Computed values

[r2SCAN] HgZnSeTe (space group P3m1), +3% biaxial strain in the (11-20) plane (remark: without LO-TO splitting): top zone-centre optical mode = 186 cm-1
[PBE] MnIn2Ba2O6 (space group No. 139) (remark: doubtful: it includes the strain energy of another functional's geometry): E_f = -1.91 eV per atom
[LDA] rock salt yttrium monoselenide (space group No. 225): E_f = -1.94 eV per atom
[r2SCAN] Al3InP2Sb2 (space group No. 160): mean atomic volume = 26.1 Å³ per atom
[rev-vdW-DF2] 3R-molybdenum(IV) selenide, under biaxial strain of -0.5% in the (0001) plane: energy difference ΔE with respect to the unstrained lattice = 0.746 meV/atom, ⟨σ_∥⟩ (tension positive) = -1.066 GPa
[PBE] SnSiO4 (space group Cmmm): frequency of the lowest Γ-point optical mode (negative values denote imaginary frequencies) = 133.5 cm-1
[PBE] Hg3S2Te (space group No. 156): mass per unit volume = 7.312 g/cc, average nearest-neighbor distance = 2.629 Å, unit cell dimension a = 4.386 Å, lattice constant c = 10.81 Å, mean Hg-site bond distance (CN = 4) = 2.697 Å
[GFN1-xTB (tight binding)] Ni4GeSi3 (space group Pm), +1% uniaxial strain along [100] (remark: doubtful: it relaxed to a cell whose proportions differ from the given one's by over 8%): energy difference ΔE with respect to the unstrained lattice = 0.300 meV/atom, tension-positive uniaxial stress = 0.736 GPa
[PBEsol] vanadium hemicarbide (space group No. 164): mean atomic volume = 10.7 Å³ per atom [observed: V2C (Pbcn): volume 10.99 Å³/atom (diffraction)]
[revTPSS] TaTi2N3 (space group Cm) (remark: doubtful: it includes the strain energy of another functional's geometry): E_f = -1.38 eV per atom
[HSE06@PBE] Zn6CdMgS8 (space group No. 111): computed smallest valence-to-conduction band gap at the same k-point = 3.022 eV
[PBE] bismuth orthotantalate (space group No. 88): mean atomic volume = 13.9 Å³ per atom [observed: BiTaO4 (Pnna): volume 13.72 Å³/atom (diffraction)]
[r2SCAN] Mo3TaS8, 2D slab: computed bandgap energy = 0.00 eV
[PBE] VNb2Ta3N6 (space group No. 6): mean atomic volume = 10.6 Å³ per atom
[PBE] NiAs-type chromium monoantimonide (space group No. 194): D(E) averaged from about 0.2 eV below to about 0.2 eV above E_F = 0.558 states/eV per atom, average Fermi velocity = 4.661 10⁵ m/s, spin polarization ratio near the Fermi energy = 30.69 %, largest single-site spin moment (m_max) = 2.657 μB [observed: ordered moment 2.7 μB (B8_1 (NiAs type), for Cr, given as 2S, below Neel point, neutron diffraction)]
[SCAN] SnPb3S2Te2 (space group No. 123) (remark: doubtful: it includes the strain energy of another functional's geometry): E_f = -0.36 eV per atom
[PBEsol] Hf3ZrO8 (space group P-4m2), -0.8% biaxial strain in the (100) plane: lattice constant c = 10.22 Å, mass per unit volume = 9.629 g/cc, average nearest-neighbor distance = 2.073 Å, d_min(Zr–first shell) = 2.069 Å, maximum distance from Zr to its first-shell neighbors = 2.084 Å, perpendicular strain ε_⊥ along the (100) normal = 0.667 %
[MACE-MPA-0 (machine-learned potential)] AlGa3Sb3As (space group Cm): bulk modulus K = 51 GPa
[PBE] NbTaLi2O6 (space group No. 146), 5 GPa: relative change in volume ΔV/V_0 = -5.592 %
[PBEsol] Al4CuCdO8 (space group No. 216): largest single-site spin moment (m_max) = 0.601 μB
[PBEsol] LiCs2SbI6 (space group No. 225), under biaxial strain of -0.75% in the (001) plane: mean atomic volume = 40.5 Å³ per atom
[PBEsol] TiMo (space group No. 221), at the lattice parameters of NbTi: D(E) averaged from about 0.2 eV below to about 0.2 eV above E_F = 1.925 states/eV per atom, average Fermi velocity = 3.894 10⁵ m/s, VRH shear modulus G = 11.87 GPa, Hill-averaged Young's modulus = 34.56 GPa, elastic stiffness coefficient c11 = 165.3 GPa, elastic stiffness coefficient c12 = 110.4 GPa
[r2SCAN] InCu (space group No. 123), P4/mmm symmetry prior to optimization: D(E) averaged from about 0.2 eV below to about 0.2 eV above E_F = 0.320 states/eV per atom, average Fermi velocity = 11.52 10⁵ m/s
[PET-OMAD-S (machine-learned potential)] plumbous fluoride (space group No. 225): mean atomic volume = 17.1 Å³ per atom [observed: volume 17.38 Å³/atom (diffraction)]